Calculated properties

## ZnAl2Te4 [I-4], (101) surface
r2SCAN results
surface energy γ: 0.46 J m-2

## Ir3NiY2 [R-3m], (02-21) surface, spin-restricted
r2SCAN results
work function φ: 3.89 eV

## As2OY4 [I4/mmm]
r2SCAN results
net magnetic moment μ: 0.00 μ_B/atom

## BaBi2Pd2 [P21/m], H interstitial defect
r2SCAN results
H–host binding energy for a single guest atom: -0.25 eV
partial atomic volume of a single added H atom: 4.3 Å3
M_tot(host cell + one H atom) − M_tot(host cell): 0.00 Bohr magnetons

## magnesium boron nitride (Mg3BN3) [P4/mmm]
r2SCAN results
mean atomic volume: 10.6 Å^3/atom
observed: Mg3BN3 (P63/mmc): volume 12.46 Å³/atom (diffraction)

## CaCdPd [Pnma]
r2SCAN results
shear elastic modulus: 22 GPa
elastic modulus (E): 59 GPa

## AgCuTi4 [P4/mmm]
r2SCAN results
shear elastic modulus: 53 GPa
elastic modulus (E): 140 GPa

## AlHf2 [I4/mcm], (101) surface
PBEsol results
work function φ: 3.85 eV